{"formula": "ZrSe3", "sg": "#63", "case": "P = 1 GPa", "xc": "SCAN+rVV10", "computed band gap Eg [eV]": 0.4, "measured": "ZrSe3 (ZrSe3 type, P21/m) at ambient pressure: optical gap = 1.2 eV (optical absorption)"}
{"formula": "Ir2Al3", "sg": "I4/mmm", "xc": "DFT (r2SCAN)", "computed band gap Eg [eV]": 0.0}
{"formula": "SnTeS4", "sg": "#2", "case": "-0.5% isotropic strain within the (100) plane", "xc": "revM11", "computed band gap Eg [eV]": 6.0}
{"formula": "Ge2SeTe", "sg": "#6", "xc": "hybrid DFT (HSE06)", "computed band gap Eg [eV]": 0.2}
{"formula": "In3GaAs4", "sg": "#139", "xc": "vdW-DF-C09", "computed band gap Eg [eV]": 0.0, "measured": "In3GaAs4 (alloy, F-43m): band gap = 0.57 eV (13 K, photoluminescence)"}
{"formula": "LiCrS2", "sg": "C2/m", "case": "at 6 GPa", "xc": "DFT (r2SCAN)", "computed band gap Eg [eV]": 1.5}
{"formula": "InGa3As3Sb", "sg": "R3m", "xc": "DFT (PBEsol)", "computed band gap Eg [eV]": 0.0}
{"formula": "Ge2H2Cl4", "sg": "#14", "xc": "PBEsol+D3(BJ)", "computed band gap Eg [eV]": 4.0}
{"formula": "Zn2Al2SiGeO8F2", "sg": "#5", "xc": "DD-PBE0", "computed band gap Eg [eV]": 6.7}
{"formula": "Ta2Co2AlAs", "sg": "#31", "xc": "DFT (r2SCAN)", "computed band gap Eg [eV]": 1.0}
{"formula": "Bi12HfO20", "sg": "#197", "case": "+2.4% isotropic strain within the (001) plane", "xc": "hybrid DFT (HSE06)", "computed band gap Eg [eV]": 3.4}
{"formula": "CO2", "sg": "#182", "xc": "hybrid DFT (HSE06)", "computed band gap Eg [eV]": 7.7}
{"formula": "Nb2Fe3Co", "sg": "#166", "xc": "AM05", "computed band gap Eg [eV]": 0.0}
{"formula": "RuAu7", "sg": "#139", "xc": "BEEF-vdW", "computed band gap Eg [eV]": 0.0}
{"formula": "In8AlGaP6Sb4", "sg": "#5", "case": "shear strain of +3% between the [100] and [010] directions", "xc": "DFT (r2SCAN)", "computed band gap Eg [eV]": 0.3}
{"formula": "V2Au", "sg": "C2/m", "xc": "r2SCAN+SOC", "computed band gap Eg [eV]": 0.0}